First-principles data

[HSE12] NbOsBi [F-43m]: volume = 20.5 Å³ per atom
[r²SCAN] IrCuZnAl [I-4m2]: energy of formation = -0.43 eV per atom
[GGA-PBEsol] RbNaI2O6 [Pm] (remark: doubtful): lattice constant c = 6.439 Å
[r²SCAN+SOC] Mg2ScPd2 [C2/m]: energy of formation = -0.63 eV per atom
[HSE03] CdZrO3 [Pnma], on the lattice of CaZrO3: calculated band gap = 3.74 eV
[GGA-PBEsol] TiTaWMo [Pm]: lowest optical phonon at the zone centre (negative if imaginary) = 125.9 cm⁻¹, electron-phonon coupling constant λ = 0.573, electrons' mean free path at 300 K = 4.779 nm
[PET-OMat-S (machine-learned potential)] SrCu4Sb2 [R-3m], using the SrCu4As2 cell parameters: lowest optical phonon at the zone centre (negative if imaginary) = 56.74 cm⁻¹
[SG4] SrHg3Ga [I4mm]: volume = 24.7 Å³ per atom
[SCAN] Hg3SSe2 [P3m1]: volume = 28.0 Å³ per atom
[GGA-PBEsol] Ba2Mg3Al [R-3m]: elastic constant C33 = 49.44 GPa, elastic constant C44 = 16.01 GPa, Poisson's ratio (Hill average) = 0.252, longitudinal speed of sound in a polycrystal = 3.796 km/s, transverse speed of sound in a polycrystal = 2.186 km/s, elastic Debye temperature = 232.1 K
[HSE] Pb3SnS4 [R-3m]: lattice constant a = 4.193 Å, lattice constant c = 41.09 Å, density = 6.914 g/cm³, mean distance to the nearest neighbour = 2.957 Å
[DD-r²SCANH+SOC] ordered K0.2Na0.8I [R-3m]: calculated band gap = 5.81 eV
[BLYP] IrAuCu2 [R3m]: energy of formation = 0.14 eV per atom
[PBEsol+SOC] GaB2 [P6/mmm]: density of states within about 0.2 eV of the Fermi level = 0.156 states/eV per atom
[GGA-PBEsol] Nb [R-3m]: density of states within about 0.2 eV of the Fermi level = 1.498 states/eV per atom, mean Fermi velocity = 5.677 10⁵ m/s, Drude plasma energy (mean over directions) = 9.421 eV, Drude plasma energy (in the basal plane) = 9.341 eV, Drude plasma energy (along c) = 9.577 eV, resistivity times mean free path, ρλ (mean over directions) = 3.809 10⁻¹⁶ Ω m² [experimental value: Nb (Im-3m): plasma energy = 7.91 eV (from infrared Drude fit, optical), plasma energy = 7.21 eV (from infrared Drude fit, optical), product of resistivity and mean free path = 3.72 10⁻¹⁶ Ω m² (the material constant of Mayadas et al.)]
[HSE] Sr2MnZnO2Se2 [Cm], using the Sr2MnZnO2S2 cell parameters: highest zone-centre vibration of the computed cell = 642.1 cm⁻¹, largest spin moment on one atom = 3.981 μB
[r²SCAN+rVV10] GeSb2Se4 [R-3m], 1 GPa (remark: without LO-TO splitting): top optical phonon = 213 cm⁻¹
[r²SCAN] Li2Ba2ZrS5 [C2/m]: mean distance from S to its 2 nearest neighbours = 2.459 Å
[HSE] MnTe2 [P-3m1]: net moment = 1.05 μB per atom
[r²SCAN+SOC] In5Sb3Se3 [Pmm2]: calculated band gap = 0.22 eV
[GGA-PBEsol] CaMg3Si2 [Pn-3m]: volume = 23.5 Å³ per atom
[MGGAC] ordered In0.25Al0.75N [Pm], under biaxial strain of -1% in the (010) plane: calculated band gap = 3.06 eV
[GGA-PBEsol] LuScIn4S8 [C2/m]: volume = 23.4 Å³ per atom
[HSE] stannite CuZn2GaS4: calculated smallest direct gap = 2.653 eV
[r²SCAN] Sc4RhIn [P4/mmm], on the lattice of Hf4RhIn: mean distance to the nearest neighbour = 2.910 Å, mean distance from the Sc site to its first shell of neighbours = 3.121 Å
[SevenNet-l3i5 (machine-learned potential)] Ag2CuTaTe4 [P-42m], 3 GPa: volume = 28.4 Å³ per atom
[evGW@r²SCAN] monoclinic hafnium(IV) oxide [P21/c]: calculated smallest direct gap = 6.515 eV [experimental value: smallest direct gap = 5.61 eV (monoclinic, powder, 300 K, diffuse reflectance)]
[r²SCAN] Fr2K4I4BrCl [Cm]: mean distance from Br to its 6 nearest neighbours = 3.588 Å, mean distance from Cl to its 6 nearest neighbours = 3.346 Å
[optB88-vdW] In2Al5Sb4As3 [R3m]: volume = 29.1 Å³ per atom
[MACE-MPA-0+D3(BJ) (machine-learned potential)] MgCdZnTe3 [P1]: volume = 32.2 Å³ per atom
[r²SCAN] CaCu2SiS4 [I-42m], under uniaxial strain of -0.8% in the [100] direction: volume = 19.6 Å³ per atom
[rVV10] AtCl3 [Cmc21] (remark: doubtful: it relaxed to a cell whose proportions differ from the given one's by over 8%): volume = 30.8 Å³ per atom